{"formula": "ordered SnMg0.75Cd0.25O2", "case": "isolated sheet", "xc": "WC", "calculated energy band gap [eV]": 2.17}
{"formula": "In3Ga3Se2Te4", "sg": "Cm, no. 8", "case": "bromine-on-tellurium substitution (Br_Te) (site 2 of 4), site fraction 1/12", "xc": "PBE+D3(BJ)", "remark": "doubtful", "ΔE_sub [eV]": -0.11}
{"formula": "β-trisilicon tetranitride", "case": "(0001) slab, 7.3 Å thick", "xc": "HSE06@PBE", "ionization potential [eV]": 6.67}
{"formula": "hexagonal WSi2", "sg": "P6222", "case": "(11-20) surface, 5.3 Å film", "experimental value": "WSi2 (I4/mmm): work function 4.62 eV", "xc": "DFT (LDA)", "WF [eV]": 4.88}
{"formula": "Ta3NbC4", "sg": "Cmmm", "xc": "DFT-r2SCAN", "average DOS within approximately ±0.4 eV of the Fermi level [states/eV per atom]": 0.313}
{"formula": "SnS2", "sg": "Fd-3m", "case": "(001) surface, 7.8 Å film", "experimental value": "SnS2 (2H polytype, hexagonal layered, P-3m1): electron affinity 4.16 eV (single crystal, (001) face, 300 K, IPES and XPS secondary electron cut-off)", "xc": "DFT-PBE", "E_vac − E_CBM [eV]": 4.88}
{"formula": "FeSb2", "sg": "Pnnm", "case": "(001) surface, 7.8 Å film", "xc": "DFT-PBEsol", "remark": "doubtful", "average DOS within approximately ±0.2 eV of the Fermi level [states/eV per atom]": 0.880}
{"formula": "SrAl2Si2", "sg": "P-3m1, no. 164", "xc": "SevenNet-l3i5 (machine-learned potential)", "volume [Å^3/atom]": 22.8}